First-principles data

[rigid-ion Morse (force field)] Mg4ZnO5 (I4/mmm) (remark: without LO-TO splitting): maximum zone-center phonon frequency (no LO-TO splitting) = 683 cm-1
[PET-MAD-S 1.6 (machine-learned potential)] Rb4SeS5 (Cm) (remark: without LO-TO splitting): maximum zone-center phonon frequency (no LO-TO splitting) = 450 cm-1
[DFT-HSE06] GaAl5SbAs5 (P3m1), -4.5% biaxial strain in the (0001) plane, other dimensions held (remark: without LO-TO splitting): maximum zone-center phonon frequency (no LO-TO splitting) = 431 cm-1
[DFT-r2SCAN] B3 BeSe, +2.4% biaxial strain in the (111) plane, other dimensions held (remark: without LO-TO splitting): maximum zone-center phonon frequency (no LO-TO splitting) = 476 cm-1 [measured: BeSe (F-43m): highest zone-centre phonon = 501 cm⁻¹ (film, Raman scattering)]
[DFT-HSE06] CaIrCoSi2 (I-4m2) (remark: without LO-TO splitting): maximum zone-center phonon frequency (no LO-TO splitting) = 428 cm-1
[DFT-r2SCAN] ScAgZnAl (F-43m) (remark: without LO-TO splitting): maximum zone-center phonon frequency (no LO-TO splitting) = 243 cm-1
[DFT-PBEsol] BaN6 (Fddd), on the lattice of CaN6 (remark: without LO-TO splitting): maximum zone-center phonon frequency (no LO-TO splitting) = 2246 cm-1
[DFT-PBEsol] zhangpeishanite (BaFCl) (remark: without LO-TO splitting): maximum zone-center phonon frequency (no LO-TO splitting) = 283 cm-1
[rVV10] Hf3S2Se2Te2 (P3m1) (remark: without LO-TO splitting): maximum zone-center phonon frequency (no LO-TO splitting) = 277 cm-1
[PET-OMAD-S (machine-learned potential)] GaAl3As4 (Pm) (remark: without LO-TO splitting): maximum zone-center phonon frequency (no LO-TO splitting) = 354 cm-1
[DFT-HSE06] ZrRhPtPd (Pmmm) (remark: without LO-TO splitting): maximum zone-center phonon frequency (no LO-TO splitting) = 207 cm-1
[DFT-PBEsol] PdSi (Pm-3m) (remark: without LO-TO splitting): maximum zone-center phonon frequency (no LO-TO splitting) = 162 cm-1
[DFT-HSE06] GaB3N4 (Pm), on the lattice of ScB3N4 (remark: without LO-TO splitting): maximum zone-center phonon frequency (no LO-TO splitting) = 1179 cm-1
[HSE06+D3] RuO4 (I-42m), at 6 GPa (remark: without LO-TO splitting): maximum zone-center phonon frequency (no LO-TO splitting) = 1018 cm-1
[DFT-r2SCAN] Cs2AlF5 (P4/mmm) (remark: without LO-TO splitting): maximum zone-center phonon frequency (no LO-TO splitting) = 625 cm-1
[DFT-PBEsol] Ga3AlSb4 (Amm2), +2.4% uniaxial strain along [001] (remark: without LO-TO splitting): maximum zone-center phonon frequency (no LO-TO splitting) = 317 cm-1
[DFT-HSE06] HfPd3 (Pm-3m) (remark: without LO-TO splitting): maximum zone-center phonon frequency (no LO-TO splitting) = 202 cm-1
[DFT-r2SCAN] Ga4PAsSb2 (Pmm2) (remark: without LO-TO splitting): maximum zone-center phonon frequency (no LO-TO splitting) = 331 cm-1
[DFT-r2SCAN] Cu2ZnGeTe4 (I-42m), -0.75% uniaxial strain along [100] (remark: without LO-TO splitting): maximum zone-center phonon frequency (no LO-TO splitting) = 224 cm-1
[SevenNet-l3i5 (machine-learned potential)] SrCaHf2O6 (Pmc2_1) (remark: without LO-TO splitting): maximum zone-center phonon frequency (no LO-TO splitting) = 774 cm-1
[SevenNet-l3i5 (machine-learned potential)] K2HgPbO4 (P2/m) (remark: without LO-TO splitting): maximum zone-center phonon frequency (no LO-TO splitting) = 430 cm-1
[DFT-r2SCAN] B3N2As (I-4m2), at 5 GPa (remark: without LO-TO splitting): maximum zone-center phonon frequency (no LO-TO splitting) = 1026 cm-1
[GFN1-xTB (tight binding)] TiSe (P-6m2) (remark: without LO-TO splitting): maximum zone-center phonon frequency (no LO-TO splitting) = 201 cm-1
[DFT-r2SCAN] Ti6In2O (P-3m1) (remark: without LO-TO splitting): maximum zone-center phonon frequency (no LO-TO splitting) = 454 cm-1